## BaCo2O4 in Cmc21
r2SCAN results
mean atomic volume: 15.0 Å³/atom

## NbAl₂MnLi₃O₇ in Pca2₁
r2SCAN+U results
mean atomic volume: 9.0 Å³/atom

## Y4Cu2MnFeO10 in Pm
r2SCAN+U results
mean atomic volume: 13.8 Å³/atom

## BiVSiO6 in Pc
r2SCAN+rVV10 results
mean atomic volume: 13.4 Å³/atom

## CuK₂CsGe₄ in Pnma, (001) slab
r2SCAN results
surface formation energy: 0.26 J m⁻²

## VAl₂MnSe₅ in P3m1
r2SCAN results
mean atomic volume: 23.1 Å³/atom

## CrHfP in Pnma
r2SCAN results
mean atomic volume: 14.8 Å³/atom

## NiMo₅P₂ in Fmmm
r2SCAN+rVV10 results
ρ: 9.13 g/cm³
decomposition energy ΔE_d (compound minus competing phases): 139 meV/atom
E_coh: 5.52 eV/atom
Fermi-level density of states: 0.60 per eV per atom

## FeTlI₃ in Pnma
r2SCAN+U+rVV10 results
mean atomic volume: 33.7 Å³/atom
measured: volume = 33.77 Å³/atom (diffraction)

## Y6CrGe in Pmc21
r2SCAN results
largest atomic magnetic moment: 3.85 Bohr magnetons
net magnetization: 0.13 T
absolute value of the spin polarization at E_F: 35 %
magnetic energy difference ΔE = E_other − E_FM (lowest-energy other order): 21 meV per magnetic atom

## TiPtS₂ in P3m1
r2SCAN results
calculated band gap: 0.14 eV

## FeCo₂Se₃ in R3̄c
r2SCAN+rVV10 results
remark: the magnetic order is undecided
net magnetization: 0.00 μ_B/atom

## In₅V₃Sr in Ibca
r2SCAN results
mean atomic volume: 22.9 Å³/atom

## ZrB₈ in P3̄m1
r2SCAN results
enthalpy of formation: -0.17 eV/atom

## GaCo₈Mn₈Ti₁₅ in R3m
r2SCAN results
net magnetization: 0.00 μ_B/atom

## MnYSr₂O₅ in P4̄2₁m
r2SCAN+U results
enthalpy of formation: -3.04 eV/atom

## GaCuBaP₂ in Imma
HSE06 results
enthalpy of formation: -0.73 eV/atom

## Ni₂ScLi₃ in P4/mmm
r2SCAN results
enthalpy of formation: -0.09 eV/atom

## Zn10Fe3P11S36 in P1
r2SCAN+rVV10, by a search for non-collinear orders results
net magnetic moment (non-collinear calculation): 2.06 μB per formula unit

## Mg2Os2O7 in I4122
r2SCAN results
B_0: 163 GPa

## zinc-blende BeS in F-43m
r2SCAN results
modulus of elasticity in shear: 70 GPa
Young's modulus: 169 GPa

## MnTi₆C₆N in R3̄
r2SCAN results
modulus of elasticity in shear: 200 GPa
Young's modulus: 480 GPa

## Sn₂PO₄ in C2
r2SCAN+rVV10 results
ρ: 4.58 g/cm³
decomposition energy ΔE_d (compound minus competing phases): 115 meV/atom
E_coh: 4.89 eV/atom

## Pb₂Os₅Na₃ in P3̄m1
r2SCAN results
enthalpy of formation: -0.04 eV/atom